DFT results

At the HSE06@PBE level, a (010) slab of wurtzite-derived N<sub>2</sub>SiZn (15.8 Å slab) shows a computed smallest direct gap of 4.152 eV. According to hybrid DFT (HSE06), a (010) slab of brookite O<sub>2</sub>Ti (4.6 Å slab) has a computed smallest direct gap of 4.956 eV. In the lab, bulk O2Ti (brookite, Pbca) shows a band gap of 2.96 eV. At the RPBE level, a (11-20) slab of AsBrCu<sub>2</sub> (P3m1) (7.1 Å slab) shows a computed smallest direct gap of 0.533 eV. At the optB86b-vdW level, a (11-20) slab of GaInMgO<sub>4</sub> (R3m) (8.3 Å slab) shows a computed smallest direct gap of 1.946 eV. At the DFT (PBEsol) level, β-Ge3N4 (P63/m) shows a computed smallest direct gap of 1.809 eV. At the HSE06+D3(BJ) level, a (11-20) slab of wurtzite ClLi (5.9 Å slab) shows a computed smallest direct gap of 7.051 eV. Experiment gives bulk ClLi (Fm-3m) an optical gap of 8.6 eV (lowest absorption peak). According to DFT (LDA), a (11-20) slab of AsGaInN (P3m1) (3.7 Å slab) has a computed smallest direct gap of 1.379 eV. According to DFT (r2SCAN), an ultrathin sheet of ε-InSe (3 monolayers) has a computed smallest direct gap of 1.202 eV. When InSe (P-6m2) is measured, the optical gap is 1.9 eV (film, 2 layers, 300 K, photoluminescence). According to PBE+D3(BJ), a sheet of Sb8Se5STe6 (P1) (1 layer) has a computed smallest direct gap of 0.938 eV. According to DFT (r2SCAN), In2AlAs2Sb (Imm2) has a computed smallest direct gap of 0.399 eV. According to SCAN, Al<sub>5</sub>As<sub>3</sub>P<sub>2</sub> (I-4m2) has a computed smallest direct gap of 1.911 eV. According to HSE06@PBE, an ultrathin sheet of In<sub>6</sub>SSe<sub>4</sub>Te (Cm) (number of layers: 1) has a computed smallest direct gap of 1.939 eV. At the DFT (LDA) level, a (11-20) slab of A-type O<sub>3</sub>Y<sub>2</sub> (P-3m1) (7.3 Å slab) shows a computed smallest direct gap of 2.909 eV. Experiment gives bulk O3Y2 (cubic, Ia-3) a band gap of 5.6 eV. According to HSE06@PBE, a (11-20) slab of wurtzite MgSe (6.3 Å slab) has a computed smallest direct gap of 3.783 eV. Experimentally, bulk MgSe (zincblende, F-43m) has a band gap of 4.0 eV. At the HSE03 level, an ultrathin sheet of GeS<sub>2</sub>Se<sub>2</sub>Sn (P2/m) (3 monolayers) shows a computed smallest direct gap of 0.838 eV. According to DFT (PBE), the (010) surface of Mg4CdO5 (Immm) (4.4 Å film) has a computed smallest direct gap of 2.130 eV.